Computed values

crystal & symmetry & functional & volume [Å³ per atom] & measured \\
\hline
B2 TiOs & Pm-3m & MACE-MPA-0 (a learned potential that was trained on PBE), at its own relaxed structure and not DFT's & 14.8 & volume = 14.47 Å³/atom (diffraction) \\
MgCu2-type HfMo$_{2}$ & - & PET-OMATPES (a learned potential that was trained on r2SCAN), at its own relaxed structure and not DFT's & 17.9 & volume = 18.13 Å³/atom (diffraction) \\